Simulation summary

formula & space group & case & functional & volume [Å³/atom] & experimental value \\
\hline
trigonal Sr2TiNbSe6 & P-3m1 & - & PBE & 26 & - \\
trigonal Zn6S5Se & P3m1 & (0001) in-plane biaxial strain of -2% & Stillinger-Weber (force field) & 20 & - \\
rhombohedral InBBi2 & R3m & - & PET-OMAD-S (machine-learned potential) & 26 & - \\
triclinic NaH4N3C3O4 & P-1 & [001] axis strained uniaxially by +1% & PBE+D3(BJ) & 10 & unstrained NaH4N3C3O4 (P-1): volume 9.97 Å³/atom (296 K, diffraction) \\
Pb5Se2Te3 & C2/m & -1% biaxial strain in the (001) plane & PBEsol & 31 & - \\
InAlO3 & Cc & -1.5% uniaxial strain along [010] & PBE & 15 & - \\
CuAu-I Al0.5In0.5As & - & (001) in-plane biaxial strain of +1.2% & MACE-MPA-0 (machine-learned potential) & 27 & - \\
Ca2SbCl & P3m1 & - & LDA & 32 & - \\